Calculated properties

- CO2-III in Cmce: PET-MAD-S 1.6+D3(BJ) (machine-learned potential) volume 14.1 Å³/atom; vs measured: CO2 (Pa-3): volume 14.82 Å³/atom (150 K, diffraction)
- TaBiS4 in P2/m: r2SCAN+D3(BJ) volume 23.4 Å³/atom
- Cu2AuLa in Amm2: BLYP volume 20.5 Å³/atom
- Sn3BaO4 in P-62c: WC volume 18.9 Å³/atom
- Al3InBAs5 in R3m: GFN1-xTB (tight binding) volume 20.7 Å³/atom
- Ga5Cu3Ru in I-4m2: CHGNet 0.3.0 (machine-learned potential) (remark: doubtful: it relaxed to a cell whose proportions differ from the given one's by over 8%) volume 16.3 Å³/atom
- CsGeSbI6 in P312: DFT (r2SCAN) volume 50.7 Å³/atom
- Cu2O in Imma, -0.5% biaxial strain in the (010) plane: DFT (r2SCAN) volume 12.9 Å³/atom; vs measured: unstrained Cu2O (Pn-3m): volume 12.97 Å³/atom (diffraction)
- Re3Ir in Pm-3m, +2% biaxial strain in the (001) plane: PET-OMat-S (machine-learned potential) volume 15.1 Å³/atom
- WRh2MnO8 in Cmmm: PET-OMat-S (machine-learned potential) volume 11.2 Å³/atom
- ReVMo2S8 in Imm2: r2SCAN+D3(BJ) volume 17.5 Å³/atom
- V3Ta4 in P6/mmm: PET-MAD-S 1.6 (machine-learned potential) volume 16.3 Å³/atom
- ZrTeSe4 in C2/m, -3% biaxial strain in the (100) plane: PET-OMat-S+D3(BJ) (machine-learned potential) volume 24.9 Å³/atom
- HfSiC2 in R3m: PET-OMAD-S (machine-learned potential) volume 13.0 Å³/atom
- MgAuP in P63/mmc, at 12 GPa: PET-OMat-S (machine-learned potential) volume 16.4 Å³/atom
- MnFe4Al3 in P4/mmm, -2% uniaxial strain along [001]: DFT-PBEsol volume 11.1 Å³/atom
- As2SSe2 in C2/m, at 1 GPa: r2SCAN+D3(BJ) volume 22.6 Å³/atom
- L12 Al3Ti in Pm-3m, -2% uniaxial strain along [110]: revTPSS volume 15.2 Å³/atom
- Zr4NiN5 in I4/m: hybrid DFT (HSE06) volume 11.5 Å³/atom
- Ni5Cr3 in Cmmm: DFT-PBEsol (remark: doubtful) volume 10.8 Å³/atom
- Ta2Zr2C3 in C2/m: PET-OMat-S (machine-learned potential) volume 13.7 Å³/atom
- Hg2GePbP4 in I-4: DFT (r2SCAN) volume 24.7 Å³/atom
- ordered AlAs0.4Sb0.6 in R-3m, -1% uniaxial strain along [0001]: DFT-PBEsol volume 21.0 Å³/atom
- TaSrCl7 in P21/m: DFT (r2SCAN) volume 25.5 Å³/atom